Computed values

magnesium sulfide (F$\bar{4}$3m, cubic) by PET-OMat-S+D3(BJ) (machine-learned potential) → volume 22 Å^3/atom; vs experimental value: MgS (Fm-3m): volume = 17.61 Å³/atom (diffraction)
ZrMo$_{5}$N$_{6}$ (C2/m, monoclinic) by PET-OMAD-S (machine-learned potential) → volume 10 Å^3/atom
Pb$_{2}$SnTiO$_{6}$ (Pmm2, orthorhombic) by r2SCAN → volume 13 Å^3/atom
Ag5NiSn2 (Pm) by PBEsol → volume 17 Å^3/atom
ordered Sn$_{0.25}$Si$_{0.75}$C (P3m1, trigonal), (0001) biaxial strain, ε = +2% by PBEsol → volume 12 Å^3/atom
Gd$_{3}$Ir$_{6}$GeSi$_{2}$ (P6$_{3}$/mmc, hexagonal) by PBE+U → volume 17 Å^3/atom
8H-SiC (P63mc) by MEAM (force field) → volume 10 Å^3/atom; vs experimental value: volume = 10.34 Å³/atom (8-layer polytype, diffraction)
Ca$_{2}$PdO$_{3}$ (Immm, orthorhombic) by LDA → volume 12 Å^3/atom
ordered InP$_{0.8}$Sb$_{0.2}$ (R3m, rhombohedral), (0001) biaxial strain, ε = -1% by PBEsol → volume 27 Å^3/atom
gray tin (tin) by SCAN → volume 35 Å^3/atom; vs experimental value: volume = 34.19 Å³/atom (diffraction)
Hf$_{3}$Zr$_{2}$C$_{2}$N$_{3}$ (Cm, monoclinic), (100) biaxial strain, ε = -1.5% by PBE → volume 12 Å^3/atom
Mo$_{3}$Ru$_{5}$ (Pmm2, orthorhombic), (001) biaxial strain, ε = +1.5% by PET-OMat-S (machine-learned potential) → volume 15 Å^3/atom
PrMn$_{4}$Co$_{8}$ (I4/mmm, tetragonal) by PBE → volume 12 Å^3/atom
WCr3O8 (Pm) by PBE → volume 11 Å^3/atom
CuFeI4 (Cm), -4.5% biaxial strain in the (001) plane by rev-vdW-DF2 → volume 28 Å^3/atom
layered LiTiO$_{2}$ by PET-OMat-S (machine-learned potential) → volume 9 Å^3/atom
Al$_{3}$NbC$_{4}$ (Cmmm, orthorhombic) by PBE → volume 10 Å^3/atom
Ge$_{2}$Si$_{5}$C$_{5}$ (P3m1, trigonal), pressure: 2 GPa by rev-vdW-DF2 → volume 12 Å^3/atom
L12 PdAu$_{3}$ by PBE → volume 17 Å^3/atom
stishovite (silica) (P4$_{2}$/mnm, tetragonal), uniaxial [110] strain of +2.4% by BKS (force field) → volume 8 Å^3/atom; vs experimental value: unstrained SiO2 (P42/mnm): volume = 7.77 Å³/atom (300 K, diffraction)
CrOCl (P2/c) by LDA → volume 15 Å^3/atom
In2PAs (P3m1) by GFN1-xTB (tight binding) → volume 27 Å^3/atom
Ru$_{2}$IrNiSi$_{8}$ (P2/m, monoclinic), (001) biaxial strain, ε = +1% by PBEsol → volume 15 Å^3/atom
zinc metastannate (C2/m, monoclinic) by SevenNet-l3i5 (machine-learned potential) → volume 14 Å^3/atom
Ba$_{2}$SnZrO$_{6}$ (P4/mmm, tetragonal) by rigid-ion Morse (force field) → volume 14 Å^3/atom
ordered Sc$_{0.5}$Al$_{0.5}$N (P4/mmm, tetragonal), (100) biaxial strain, ε = -0.8% by r2SCAN+D3(BJ) → volume 10 Å^3/atom
PbCdTe2 (P3m1) by PET-OMAD-S (machine-learned potential) → volume 40 Å^3/atom
ordered NiP$_{0.5}$As$_{0.5}$ (C2/m, monoclinic), (100) biaxial strain, ε = +0.8% by PBEsol → volume 13 Å^3/atom
TaNb$_{3}$V$_{2}$C$_{6}$ (C2/m, monoclinic) by PBEsol → volume 10 Å^3/atom
SrNb$_{2}$C$_{2}$ (P2/m, monoclinic), (001) biaxial strain, ε = -3% by r2SCAN → volume 17 Å^3/atom
cubic silver oxide (Pn$\bar{3}$m, cubic), (001) biaxial strain, ε = -0.8% by PBEsol → volume 17 Å^3/atom; vs experimental value: unstrained Ag2O (Pn-3m): volume = 17.98 Å³/atom (diffraction)
CoSb2 (Pnnm), -1% uniaxial strain along [010] by PET-MAD-S 1.6 (machine-learned potential) → volume 20 Å^3/atom